Computed values

Formula & Space group & Case & experimental value & Method & Remark & Calculated band gap [eV] \\
\hline
GeSi3 & R3m & +3% biaxial strain in the (0001) plane & - & r2SCAN+rVV10 & - & 0.55 \\
ZnTeO4 & - & two-dimensional crystal, lattice parameters set to ZnWO4 values & - & HSE06@PBE & - & 3.65 \\
dhcp elemental silver & - & initially P63/mmc & Ag (Fm-3m): band gap = 0 eV (a metal, no gap) & SCAN & - & 0.00 \\
BiBr3 (bismuth tribromide) & - & two-dimensional crystal & - & LAK & - & 3.49 \\
K2TaNbO6 & Fm-3m, no. 225 & - & KTa0.5Nb0.5O3 (alloy): band gap = 3.6 eV & HSE06@PBE & - & 3.67 \\
B2NP & P-6m2 & - & - & PBE0 & doubtful: the run may have ended in a false, metastable or unconverged electronic or spin state & 0.00 \\
TiPtSSe3 & P3m1 & on the lattice of SnPtSSe3 & - & PBE+D3(BJ) & doubtful: it relaxed to a cell whose proportions differ from the given one's by over 8% & 0.00 \\
Ge3Si3N8 & P-6 & - & - & PBEsol & - & 3.19 \\
ScInGa2O6 & R3, no. 146 & (0001) plane strained biaxially by +1.5%, remaining dimensions unchanged & - & PBEsol & - & 2.51 \\
Hf2TiCN2 & I4mm, no. 107 & under biaxial strain of -0.5% in the (001) plane & - & PBEsol & - & 0.00 \\
SrNbAsO6 & P312 & - & - & HSE06@PBE & - & 4.07 \\
rhombohedral BTO & - & - & BaTiO3 (P4mm): band gap = 3.1 eV (bulk) & GW (G0W0 from PBE) & - & 4.29 \\
Ta3NbC4 & Cmmm & - & - & PBEsol & - & 0.00 \\
ordered Hf0.5Zr0.5O2 & P4/mmm, no. 123 & - & - & GW (G0W0 from PBE) & - & 4.76 \\
AlBN2 & P-4m2, no. 115 & - & - & PBEsol & - & 2.92 \\
Ca2MgH4Bi2O10 & P-1, no. 2 & - & - & HSE06@PBE & - & 3.02 \\
SbGaSe2Te & R3m & - & - & SCAN & - & 0.00 \\
ZnGeN2 & P21/c & - & ZnGeN2 (Pna21): band gap = 3.3 eV (approximate value) & HSE06@PBE & - & 2.77 \\
BaSrHf2O6 & P4/mmm & - & - & HSE06@PBE & - & 5.40 \\
Bi4Sb2Te9 & - & two-dimensional crystal & - & HSE06 & - & 1.17 \\
GaAlSe3 & Cm, no. 8 & - & - & PBE & - & 0.49 \\
antiperovskite Mn3GaC & Pm-3m & spins ferromagnetic & - & WC & - & 0.00 \\
PbFCl & P4/nmm, no. 129 & lattice parameters set to BaFCl values & unstrained PbFCl (P4/nmm): band gap = 5.2 eV (single crystal, reflection spectroscopy) & HSE06@PBE & - & 4.24 \\
Sr2HfRuO6 & P4/mmm, no. 123 & under biaxial strain of +3% in the (110) plane & - & PBE & - & 0.00 \\